Computed values

DFT-HSE06 run on Mg₅ZnO₆ (Cmmm), (010) slab, 6.3 Å thick film finished: ionization potential (IP) = 5.5 eV
DFT (LDA) run on InGaAlAs₃ (P3m1), (11-20) slab, 6.2 Å thick film finished: ionization potential (IP) = 5.3 eV
DFT-PBEsol run on TiNiSi (F-43m), (110) slab, 7.9 Å thick film finished: ionization potential (IP) = 4.2 eV
DFT-PBE run on SnGe (F-43m), (110) surface, 11.0 Å film, hydrogen-capped finished: ionization potential (IP) = 4.5 eV
DFT-r2SCAN run on NbVO₅ (Cm), (010) slab, 5.6 Å thick film finished: ionization potential (IP) = 6.8 eV
DFT-PBEsol run on titanium dioxide(B), (001) slab, 12.5 Å thick film finished: ionization potential (IP) = 7.0 eV [expt.: TiO2 (P42/mnm): ionisation energy = 7.36 eV (single crystal, (001) face, photoelectron spectroscopy)]
DFT-PBE run on Al2O3 (Pbcn), (100) surface, 7.1 Å film finished: ionization potential (IP) = 6.1 eV
HSE06@PBE run on ordered WTe₀.₇₅Se₁.₂₅, 2D sheet (remark: doubtful) finished: ionization potential (IP) = 4.9 eV
DFT (LDA) run on magnesium oxide (Fm-3m), (001) slab, 8.5 Å thick film finished: ionization potential (IP) = 5.5 eV [expt.: MgO (Fm-3m): ionisation energy = 9.1 eV (UPS)]
DFT-PBEsol run on ordered Sb₀.₅PAs₀.₅Ga (Imm2), (100) slab, 5.9 Å thick film finished: ionization potential (IP) = 5.1 eV
HSE06@PBE run on wurtzite aluminum nitride, (10-10) slab, 5.4 Å thick film finished: ionization potential (IP) = 6.6 eV [expt.: AlN (P63mc): ionisation energy = 9.5 eV (air-exposed epitaxial film, unchanged after sputter and anneal, synchrotron ARUPS)]
DFT-r2SCAN run on ordered Sn₀.₂₅Si₀.₂₅Ge₀.₅ (P3m1), (11-20) slab, 8.2 Å slab, dangling bonds saturated with H finished: ionization potential (IP) = 4.8 eV
RPBE run on tetragonal platinum(II) sulfide, (101) slab, 18.3 Å thick film finished: ionization potential (IP) = 5.3 eV
rev-vdW-DF2 run on GeO2, (001) film, about 9 Å thick finished: ionization potential (IP) = 7.2 eV
DFT-PBEsol run on MgGeO3 (C2/m), (001) surface, 18.7 Å film finished: ionization potential (IP) = 6.4 eV
HSE06@PBE run on zinc oxide, slab cut parallel to the (10-10) plane, thickness t ≈ 11 Å finished: ionization potential (IP) = 7.4 eV
RPBE run on ordered Mg₀.₅Zn₀.₅S₀.₅Se₀.₅ (P3m1), (11-20) slab, 4.1 Å thick film finished: ionization potential (IP) = 6.2 eV
DFT-PBEsol run on NbSiC₂ (P6₃mc), (10-10) slab, 5.5 Å thick film finished: ionization potential (IP) = 5.0 eV
DFT-PBE run on ordered GeS₀.₂Te₀.₈ (Cm), (010) slab, 4.2 Å thick film finished: ionization potential (IP) = 4.7 eV
DFT-PBE run on scandium aluminate (R3c), (11-20) slab, 5.1 Å thick film finished: ionization potential (IP) = 6.6 eV
DFT-PBE run on rocksalt barium sulfide, (110) slab, 6.8 Å thick film finished: ionization potential (IP) = 3.5 eV [expt.: BaS (cubic, Fm-3m): ionisation energy = 4.9 eV (298 K, photoelectric threshold)]
HSE06@PBE run on ordered GaTe₀.₅Se₀.₅ (Cm), 2D sheet, layer number N = 1 (remark: doubtful) finished: ionization potential (IP) = 5.7 eV
DFT-PBEsol run on Be3ZnSTeSe2 (Cm), (010) surface, 7.6 Å film finished: ionization potential (IP) = 6.1 eV
DFT (LDA) run on In₂NP (P3m1), (11-20) slab, 5.8 Å thick film finished: ionization potential (IP) = 5.5 eV